First-principles data

tetragonal LiInO in P4/mmm, #123, neutral V_{O} center, -1.5% biaxial strain in the (001) plane of the ordered structure, 24-atom supercell / DFT (PBEsol) / average DOS within approximately ±0.4 eV of the Fermi level: 0.173 states/eV per atom
tetragonal IrLaP in I41md, #109 / DFT (PBEsol) / average DOS within approximately ±0.4 eV of the Fermi level: 0.610 states/eV per atom
tetragonal KRb3H2F2 in I4/mmm, #139, neutral V_{H} center, pure-element reservoirs, 32-atom supercell / DFT (PBEsol) / formation enthalpy: 1.07 eV
δ-gallium monoselenide in P63mc, #186, freestanding sheet, N = 2 layers / HSE06@PBE / calculated band gap: 2.35 eV; vs experiment: GaSe (P63mc): band gap = 3.5 eV (film, 1 layer, 77 K, scanning tunnelling spectroscopy)
orthorhombic PtTiSi in Pnma, #62, (001)-oriented surface, 3.7 Å thick film / DFT (PBE) / electron work function: 3.85 eV
half-Heusler CoZrSb, Te_{Sb} center, sublattice concentration 1/8 / DFT (r2SCAN) (remark: doubtful) / net magnetic moment of the simulation cell (spin only): 0.330 μ_B / maximum local spin moment: 0.050 μ_B
anti-Ruddlesden–Popper Ca4As2O in I4/mmm, #139, (100)-oriented surface, 6.7 Å thick film / DFT (PBEsol) / mean NN distance: 2.547 Å / film thickness measured between the outermost atomic centers: 4.949 Å / shortest interatomic contact: 2.250 Å
A15 PtNb3, neutral Nb_{Pt} center, Pt-rich case, periodic cell with 32 atoms / DFT (PBEsol) / formation enthalpy: 2.00 eV
monoclinic PdPtGeSi in Pm, #6 / DFT (PBE) / average DOS within approximately ±0.4 eV of the Fermi level: 0.288 states/eV per atom
monoclinic TaHfSe4 in P2/m, #10, freestanding sheet, N = 4 layers / DFT (PBEsol) / electron work function: 4.91 eV
orthorhombic NiPtSi2 in Pmc21, #26, (010)-oriented surface, 17.4 Å thick film / PBE+rVV10L (remark: doubtful: it includes the strain energy of another functional's geometry) / surface energy σ: 2.32 J/m2
cubic Th3Na in Pm-3m, #221, (111)-oriented surface, 11.4 Å thick film / DFT (r2SCAN) (remark: doubtful) / average DOS within approximately ±0.2 eV of the Fermi level: 1.271 states/eV per atom
orthorhombic PdCo3 in Imm2, #44, (100)-oriented surface, 3.9 Å thick film / DFT (PBEsol) / electron work function: 4.67 eV
trigonal Ga4P2AsSb in P3m1, #156, Hg_{Ga} center (next to 1 As and 3 P), dopant: Hg, 25% / DFT (PBE) / length of lattice vector a: 4.071 Å / cell parameter along the c axis: 13.83 Å / average bond length at the dopant site (4 nearest neighbors): 2.571 Å / change in cell volume per atom: 4.607 %
rhombohedral ZnPbS2 in R-3m, #166, Bi_{Pb} center, ε_biaxial = -4.5%, strain plane (0001) in the ordered-cell basis, doping level 1/8 / rev-vdW-DF2 (remark: doubtful) / net magnetic moment of the simulation cell (spin only): 0.357 μ_B / maximum local spin moment: 0.034 μ_B
monoclinic W2MoS6 in Cm, #8 / PBE+D3(BJ) / largest normal-mode wavenumber at the simulation cell's Brillouin-zone center: 446.3 cm-1 / ΔH_mix relative to MoS2 (R3m) and WS2 (R3m): -2.251 meV/atom